DFT results

We ran r2SCAN on Ge₂Nb(0001) surface (P6₂22, no. 180) and found that its surface energy is 1.86 J/m².
We ran r2SCAN on BaPd₃Sb (Imma, no. 74) and found that its net moment is 0.00 μB per atom.
We ran r²SCAN, from the optical spectrum on B₄Fe₂Mo (Immm, no. 71) (wavelength: 633, thickness: 10) and found that its plasma energy of the free electrons is 3.47 eV.
When O₆SnTi₂ (P4₂/mnm, no. 136) is calculated with r2SCAN, the electronic permittivity is 5.84, the lowest optical vibration at Γ is -63 cm⁻¹ and the highest vibration at Γ, with the longitudinal shift is 793 cm⁻¹.
We ran PBEsol on P₂Rh₂Sr (I4/mmm, no. 139) and found that its shear modulus is 44 GPa and its Young's modulus is 114 GPa.
When NbO(AsO4) (P4/n) is calculated with Boltzmann equation in the hybrid HSE06, the share of the lattice thermal conductivity that is tunnelling between modes at 300 K by the Boltzmann equation in HSE06 is 3.66 %, the ratio of the best direction's lattice thermal conductivity to the worst's at 300 K by the Boltzmann equation in HSE06 is 2.20, the lattice thermal conductivity in HSE06 at 300 K in the worst direction is 4.45 W/(m K), the mean width of the phonons, as a share of their frequency, at 300 K by the Boltzmann equation in HSE06 is 1.51 % and the mean lattice thermal conductivity at 300 K by the Boltzmann equation in HSE06 is 8.02 W/(m K).
When MgZr2O5 (Cmcm) is calculated with r²SCAN, quasi-harmonic to first order, the mean linear thermal expansion at 300 K by r2SCAN is 5.9 10⁻⁶/K, the mean linear thermal expansion from 300 to 1000 K by r2SCAN is 7.3 10⁻⁶/K, the mean Grüneisen parameter at 300 K by r2SCAN is 1.14, the thermal pressure coefficient at 300 K by r2SCAN is 2.66 MPa/K, the thermal expansion along a at 300 K by r2SCAN is 4.4 10⁻⁶/K and the thermal expansion along b at 300 K by r2SCAN is 4.9 10⁻⁶/K.
We ran r2SCAN on L21 Ag₂InTm and found that its density is 10.18 g/cm³, its energy above competing phases is -30 meV/atom and its states at Fermi level is 0.33 per eV per atom.
When rocksalt SSc (Fm-3m, no. 225) is calculated with linear response in r²SCAN, the electron-phonon coupling λ in r2SCAN is 0.87. As measured, it has an electron–phonon coupling constant of 0.61 (rocksalt, ceramic, by McMillan's formula, specific heat with McMillan formula).
We ran r2SCAN on N₄YZr₄ (I4/m, no. 87) and found that its bulk modulus is 199 GPa.
When Cr(1 0 0) surface (Im-3m, no. 229) is calculated with r2SCAN, the surface energy is 2.42 J/m². Experiment gives Cr (Im-3m) a mean surface energy of 2.3 J/m² (solid at melting point).
We ran r²SCAN+rVV10 on Sb₃Se₃Te(1 1 0) surface (I-43m, no. 217) and found that its surface energy is 0.20 J/m².
We ran HSE06 on ν-BNdO₃ (remark: 4f levels left out) and found that its calculated band gap is 6.79 eV.
When zircon-type AsLuO₄ is calculated with r2SCAN (remark: without LO-TO splitting), the top optical phonon is 890 cm⁻¹. As measured, it has a highest zone-centre phonon of 905 cm⁻¹ (polarised Raman).
We ran r2SCAN on LaMnN₂ (Pmmn, no. 59) and found that its volume is 13.4 Å³ per atom.
We ran HSE06 on Al₂GeS (Pna2₁, no. 33) and found that its calculated least direct gap is 2.25 eV.